Calculated properties

[r²SCAN] Sr2SnO4 in Cmce, Ga substituting for Sn, 1 in 4: calculated maximum gap around the Fermi energy = 3.667 eV, calculated electronic gap between occupied and empty levels = 0.000 eV [expt.: undoped Sr2SnO4 (Cmce): optical gap = 4.6 eV (roughly, at an unstated temperature, by optical absorption)]
[AM05] Rb2Pt3S4 in Fmmm, neutral H interstitial, 36-atom cell: calculated maximum gap around the Fermi energy = 0.967 eV, calculated electronic gap between occupied and empty levels = 0.090 eV
[TPSSh] Al8PAs5Sb2 in Cm: calculated maximum gap around the Fermi energy = 1.465 eV, calculated electronic gap between occupied and empty levels = 1.465 eV
[N12-SX] ZrS2I2 in C2/m, neutral Zr-on-S antisite (site 1 of 2), 30-atom cell: calculated maximum gap around the Fermi energy = 0.906 eV, calculated electronic gap between occupied and empty levels = 0.759 eV, net spin magnetic moment per cell = 2 Bohr magnetons, largest on-site spin moment = 0.968 Bohr magnetons
[r²SCAN+D3(BJ)] Na2CdSnO4 in P2/m, neutral Na interstitial, 32-atom cell: calculated maximum gap around the Fermi energy = 1.834 eV, calculated electronic gap between occupied and empty levels = 0.000 eV
[DFT-LDA] Rb2TeCl2Br4 in I4/m, Al substituting for Te, 1 in 4: calculated maximum gap around the Fermi energy = 2.057 eV, calculated electronic gap between occupied and empty levels = 0.000 eV
[GGA-PBEsol] CaCdK₂Sb₂ in P4̄m2, In_Cd, 1/4 substitution: calculated maximum gap around the Fermi energy = 0.500 eV, calculated electronic gap between occupied and empty levels = 0.000 eV
[r²SCAN] CdP₄Si₂Zn in I4̄, Sb_Zn, 1/5 substitution: calculated maximum gap around the Fermi energy = 0.619 eV, calculated electronic gap between occupied and empty levels = 0.000 eV
[HSE] CdZn5S3Se3 in Cm, no. 8, boron substituting for zinc (site 3 of 5), 1 in every 15 substituted: calculated maximum gap around the Fermi energy = 2.399 eV, calculated electronic gap between occupied and empty levels = 0.000 eV
[r²SCAN] Cu₂O₂Sr in I4₁/amd, Fe_Cu, 1/12 substitution: calculated maximum gap around the Fermi energy = 1.087 eV, calculated electronic gap between occupied and empty levels = 1.087 eV [expt.: undoped Cu2O2Sr (tetragonal, I41/amd): optical gap = 3.3 eV (direct, approximate)]
[HSE] As₃Rb₂ in Fmmm, neutral Va_Rb (8-fold site), 30-atom supercell: calculated maximum gap around the Fermi energy = 0.936 eV, calculated electronic gap between occupied and empty levels = 0.000 eV
[DD-r²SCANH] BrCuH₆N₂ in C2/c: calculated maximum gap around the Fermi energy = 4.912 eV, calculated electronic gap between occupied and empty levels = 4.912 eV
[HSE] chalcopyrite GeMgP₂, Ni_Ge, 1/8 substitution (remark: doubtful: a hybrid seldom loses a moment, so this one has probably kept a false state from its start): calculated maximum gap around the Fermi energy = 0.989 eV, calculated electronic gap between occupied and empty levels = 0.000 eV, net spin magnetic moment per cell = 0.000 Bohr magnetons, largest on-site spin moment = 0.003 Bohr magnetons [expt.: undoped GeMgP2 (sphalerite, F-43m): band gap = 2.0 eV]
[r²SCAN] FrI₄Tl₃ in Cmmm, Pb_Tl (site 1 of 2), 1/12 substitution: calculated maximum gap around the Fermi energy = 2.866 eV, calculated electronic gap between occupied and empty levels = 0.000 eV
[HSE] In2GaAl4P7 in Imm2, neutral Al-on-In antisite, 28-atom cell: calculated maximum gap around the Fermi energy = 2.072 eV, calculated electronic gap between occupied and empty levels = 2.072 eV
[HSE] orthorhombic LaO₄Ta: calculated maximum gap around the Fermi energy = 5.053 eV, calculated electronic gap between occupied and empty levels = 5.053 eV
[HSE06+SOC] cubic AlP, Pd_Al, 1/27 substitution (remark: doubtful): calculated maximum gap around the Fermi energy = 0.751 eV, calculated electronic gap between occupied and empty levels = 0.751 eV, net spin magnetic moment per cell = 2.995 Bohr magnetons, largest on-site spin moment = 0.820 Bohr magnetons [expt.: undoped AlP (F-43m): band gap = 2.45 eV (300 K, indirect)]
[r²SCAN] Pb₃Se₂SnTe₂ in R3m, neutral Sn_Se (next to 6 Pb), 32-atom supercell: calculated maximum gap around the Fermi energy = 0.232 eV, calculated electronic gap between occupied and empty levels = 0.000 eV
[HSE] Ge₂N₄Sn in I4̄2d: calculated maximum gap around the Fermi energy = 2.495 eV, calculated electronic gap between occupied and empty levels = 2.495 eV
[mBJ] gamma-Ge₃N₄, Cl_N, doped with 6.25% chlorine (remark: doubtful): calculated maximum gap around the Fermi energy = 0.583 eV
[HSE] Bi₂S₃ in P1̄, Mg_Bi (site 2 of 3), 1/12 substitution: calculated maximum gap around the Fermi energy = 1.311 eV, calculated electronic gap between occupied and empty levels = 0.000 eV [expt.: undoped Bi2S3 (Pnma): band gap = 1.3 eV (298 K)]
[HSE06@PBE] cubic diamond (C), neutral Oᵢ, 54-atom supercell: calculated maximum gap around the Fermi energy = 5.186 eV, calculated electronic gap between occupied and empty levels = 5.186 eV [expt.: undoped C (diamond, Fd-3m): band gap = 5.47 eV (300 K)]
[HSE] InGa4Al3N8 in P3m1, neutral N vacancy (site 7 of 8), 48-atom cell: calculated maximum gap around the Fermi energy = 2.985 eV, calculated electronic gap between occupied and empty levels = 0.000 eV
[HSE] I₄K₂NaTl in P2/m: calculated maximum gap around the Fermi energy = 4.140 eV, calculated electronic gap between occupied and empty levels = 4.140 eV
[GGA-PBEsol] AlCuTe₄Zn₂ in I4̄2m, Pb_Al, 1/5 substitution: calculated maximum gap around the Fermi energy = 0.773 eV, calculated electronic gap between occupied and empty levels = 0.000 eV
[r²SCAN+D3(BJ)-ATM] In₃N₈Sc₄Y in P2/m, O_N (next to 4 In and 2 Sc), 1/16 substitution: calculated maximum gap around the Fermi energy = 1.447 eV, calculated electronic gap between occupied and empty levels = 0.000 eV
[sX-LDA] Fe₃O₁₄SbSi₂Sr₃ in P321 (remark: not the ground state): calculated maximum gap around the Fermi energy = 4.926 eV, calculated electronic gap between occupied and empty levels = 4.926 eV, largest on-site spin moment = 4.491 Bohr magnetons [expt.: ordered moment = 4.31 μB (for Fe, 1.8 K, neutron powder diffraction)]
[r²SCAN] B-O₅V₂, N_O (site 1 of 3), doped with 5% nitrogen: calculated maximum gap around the Fermi energy = 0.832 eV, calculated electronic gap between occupied and empty levels = 0.832 eV [expt.: O5V2 (phase not stated): optical gap = 2.2 eV (undoped)]
[HSE] γ-Ni₂O₄Si, Cd_Ni, 1/8 substitution: calculated maximum gap around the Fermi energy = 4.515 eV, calculated electronic gap between occupied and empty levels = 4.515 eV, net spin magnetic moment per cell = 14 Bohr magnetons, largest on-site spin moment = 1.750 Bohr magnetons
[HSE] HfIn₂O₇Si in Cm, Ge_In, 1/6 substitution: calculated maximum gap around the Fermi energy = 4.188 eV, calculated electronic gap between occupied and empty levels = 0.000 eV
[DD-r²SCANH] As₃Ga₂In₂P in Pm, neutral Va_In (next to 3 As and 1 P), 32-atom supercell: calculated maximum gap around the Fermi energy = 0.513 eV, calculated electronic gap between occupied and empty levels = 0.000 eV
[rVV10] MoSTe in Pnma: calculated maximum gap around the Fermi energy = 0.695 eV, calculated electronic gap between occupied and empty levels = 0.695 eV